DFT results

* HfTiN2 (hafnium titanium nitride) (I41/amd, no. 141): PET-OMat-S (machine-learned potential) E_f -1.8 eV/atom
* Lu6PS4 (Cmcm, no. 63): r2SCAN+rVV10 E_f -1.9 eV/atom
* Pt-Al compound PtAl3 (Pnma, no. 62): AM05 (remark: doubtful: it includes the strain energy of another functional's geometry) E_f -0.6 eV/atom
* Y-Cu-Ga compound YCu2Ga2 (P4/nmm, no. 129): DFT (PBEsol) E_f -0.5 eV/atom
* Y6Ru8BiSb (yttrium ruthenium bismuth antimonide) (P2/m, no. 10): DFT (r2SCAN) E_f -0.3 eV/atom
* Ta3Nb2Pt (Cmmm): DFT (PBEsol) E_f -0.3 eV/atom
* Rb2LiLuCl6 (Fm-3m): DFT (PBEsol) E_f -2.2 eV/atom
* strontium orthogermanate (P21/m, no. 11): BEEF-vdW (remark: doubtful: it includes the strain energy of another functional's geometry) E_f -2.5 eV/atom
* Ti5Cr2C2N5 (R3m, no. 160): MACE-MPA-0 (machine-learned potential) E_f -1.2 eV/atom
* La-Ir-Ga compound LaIrGa3 (I4mm, no. 107): DFT (PBEsol) E_f -0.7 eV/atom
* La-Cu-Ga compound La2Cu2Ga (P4/mbm, no. 127): WC (remark: doubtful: it includes the strain energy of another functional's geometry) E_f -0.3 eV/atom
* Fe6Mn2Co (R-3): MS0 (remark: doubtful: it includes the strain energy of another functional's geometry) E_f 0.0 eV/atom
* PtPd3P (platinum palladium phosphide) (C2/m, no. 12): DFT (PBEsol) E_f -0.4 eV/atom
* Cu4Zn2SiGeS8 (Amm2): hybrid DFT (HSE06) E_f -0.6 eV/atom
* Pd-In compound Pd3In (P63/mmc, no. 194): MACE-MPA-0 (machine-learned potential) E_f -0.4 eV/atom [expt.: Pd3In (I4/mmm): formation enthalpy = -212.6 kJ/mol (powder, 320 K, liquid-tin solution calorimetry)]
* Tl2ZnSiTe4 (I-42m): vdW-DF2 (remark: doubtful: it includes the strain energy of another functional's geometry) E_f -0.2 eV/atom
* MoPdSe4 (P21/c): DFT (PBEsol) E_f -0.3 eV/atom
* Ir6Te3S (R3, no. 146): DFT (PBEsol) E_f 0.2 eV/atom
* AgInZrTe3 (P21/m): DFT-LDA (remark: doubtful: it includes the strain energy of another functional's geometry) E_f -0.5 eV/atom
* Mg3CdHgSeTe4 (Cm, no. 8): DFT-LDA (remark: doubtful: it includes the strain energy of another functional's geometry) E_f -0.6 eV/atom
* Zr3TaTe8 (R-3m): DFT-LDA (remark: doubtful: it includes the strain energy of another functional's geometry) E_f -0.7 eV/atom
* SrPdAgAs2 (P4/nmm): MS-B86bl (remark: doubtful: it includes the strain energy of another functional's geometry) E_f -0.7 eV/atom
* Cu-Ni-Al compound CuNiAl3 (Cmcm, no. 63): r2SCAN+rVV10 (remark: doubtful: it includes the strain energy of another functional's geometry) E_f -0.3 eV/atom
* Li4Bi4SeS3 (Cm, no. 8): DFT (PBEsol) E_f -0.7 eV/atom